compound; functional; average volume per atom [Å³/atom]; experimental value
hessite (silver telluride); DFT-LDA; 22; volume 22.58 Å³/atom (295 K, diffraction)